Simulation summary

intermetallic ZrTiPd (Cmcm)
functional: DFT (LDA)
DOS within ~0.4 eV of EF: 0.810 states/eV per atom

Hf2CN (Pnnm)
functional: DFT-HSE06
computed E_gap: 0.00 eV

K2TlAsCl6 (R3), -0.8% biaxial strain in the (11-20) plane
functional: DFT-HSE06
computed Eg^dir: 3.097 eV

barium lanthanum copper oxide (BaLaCuO4) (I4mm), +3% biaxial strain in the (001) plane, other dimensions held
functional: LAK
computed E_gap: 0.00 eV

intermetallic TaNi6In (P4/mmm)
functional: DFT-PBEsol
average volume per atom: 12.1 Å^3/atom

lutetium oxide (Lu2O3) (C2/m)
functional: DFT-r2SCAN
remark: without LO-TO splitting
top zone-centre optical mode: 640 1/cm
expt.: Lu2O3 (Ia-3): highest zone-centre phonon 612 cm⁻¹ (Raman)

BaPb3Te4 (Cmmm)
functional: DFT-r2SCAN
remark: doubtful
mh* (harmonic average over directions): 0.184 m_e

sodium copper arsenide (Na2CuAs) (Cmcm), -1% uniaxial strain along [001]
functional: SevenNet-l3i5 (machine-learned potential)
remark: without LO-TO splitting
top zone-centre optical mode: 264 1/cm

nickel metasilicate (NiSiO3) (R-3), on the lattice of NiGeO3
functional: DFT-HSE06
largest local spin magnetic moment μ_spin: 1.762 μB

SrCaHf2O6 (Pmc21)
functional: HISS
computed Eg^dir: 6.876 eV

α-quartz GeO2 (P3121), +3% biaxial strain in the (0001) plane
functional: rigid-ion Morse (force field)
remark: doubtful; without LO-TO splitting
top zone-centre optical mode: 1026 1/cm
expt.: unstrained GeO2 (P3121): highest zone-centre phonon 960 cm⁻¹ (Raman)

pyrite-type silica
functional: rVV10
average volume per atom: 7.6 Å^3/atom
expt.: SiO2 (P3221): volume 12.55 Å³/atom (diffraction)

TiRu4Al3 (I4/mmm)
functional: DFT-HSE06
average volume per atom: 13.4 Å^3/atom

LaBiTiAlO6 (R3)
functional: DFT-r2SCAN
remark: without LO-TO splitting
top zone-centre optical mode: 716 1/cm

copper yttrium aluminum oxide (Cu3YAl2O6) (C2/m)
functional: WC
remark: doubtful
mh* (harmonic average over directions): 2.801 m_e

zinc hafnium nitride (ZnHfN2) (I-42d), +2.4% biaxial strain in the (001) plane, other dimensions held
functional: r2SCAN+D3(BJ)
remark: without LO-TO splitting
top zone-centre optical mode: 734 1/cm

titanium tungsten nitride (Ti3WN2) (Imma)
functional: DFT-r2SCAN
remark: without LO-TO splitting
top zone-centre optical mode: 680 1/cm

Na3Ba3P2Sb (P-62m)
functional: DFT-r2SCAN
computed E_gap: 1.28 eV

cadmium aluminum bismuth oxide (Cd2AlBiO6) (R3), on the lattice of Mg2AlBiO6
functional: r2SCAN+D4
⟨ε∞⟩: 4.569
direction-averaged n(0): 2.138

intermetallic NiPt5Fe2 (I4/mmm), -3.6% biaxial strain in the (001) plane
functional: DFT-PBEsol
magnetization M: 1.07 Bohr magnetons per atom

intermetallic HfZrAuCu (Cmm2)
functional: DFT-HSE06
computed E_gap: 0.00 eV

Hf2N2S (I4/mmm)
functional: PET-OMAD-S (machine-learned potential)
average volume per atom: 19.6 Å^3/atom

SrMoF6 (P312)
functional: DFT (LDA)
largest local spin magnetic moment μ_spin: 1.583 μB

HgZn3STe3 (R3m)
functional: DFT-HSE06
computed E_gap: 0.55 eV